DFT results

Within PBE+D3(BJ), kesterite ZnAg₂GeS₄ is found to have a volume of 21.3 Å³ per atom.
SrYGaO4 (I4mm) (at 8 GPa) was studied in DFT (PBE), where its volume equals 12.3 Å³ per atom.
Experimentally, unstrained Ag3AsS3 (C2/c) has a volume of 21.53 Å³/atom (diffraction). Within r2SCAN meta-GGA, monoclinic Ag₃AsS₃ (C2/c, monoclinic) (-3% strain applied along the [001] axis) is found to have a volume of 21.6 Å³ per atom.
Measurements on unstrained ZnO (P63mc) find a volume of 11.80 Å³/atom (diffraction). rock-salt ZnO (Fm-3m) (-1% biaxial strain in the (001) plane) was studied in rigid-ion Morse (force field), where its volume equals 8.9 Å³ per atom.
Within PET-OMat-S (machine-learned potential), rhombohedral V₄MoN₅ (R-3m, rhombohedral) (at a pressure of 8 GPa) is found to have a volume of 8.8 Å³ per atom.
YSc2InN4 (I4/mmm) was studied in DFT (PBEsol), where its volume equals 12.4 Å³ per atom.
Within DFT-LDA, orthorhombic Si₅C₃Ge₂ (Imm2, orthorhombic) (at a pressure of 1.5 GPa) is found to have a volume of 14.0 Å³ per atom.
monoclinic InSc₇N₈ (P2/m, monoclinic) (ε_biax = -1.5% in the (001) plane) was studied in DFT (PBE), where its volume equals 11.5 Å³ per atom.
Within PET-OMat-S (machine-learned potential), cubic Ni₃Si (Pm-3m, cubic) (ε_biax = +2% in the (001) plane) is found to have a volume of 10.9 Å³ per atom.
InGa2AlSe6 (Cm) was studied in PBE+D3, where its volume equals 23.9 Å³ per atom.
Measurements on Pb2Pd (I4/mcm) find a volume of 22.95 Å³/atom (diffraction). tetragonal Pb₂Pd (I4/mcm, tetragonal) was studied in SevenNet-0 (machine-learned potential), where its volume equals 24.4 Å³ per atom.
rhombohedral AlBiO₃ (R3c, rhombohedral) (+2.4% strain applied along the [0001] axis) was studied in DFT (PBEsol), where its volume equals 11.3 Å³ per atom.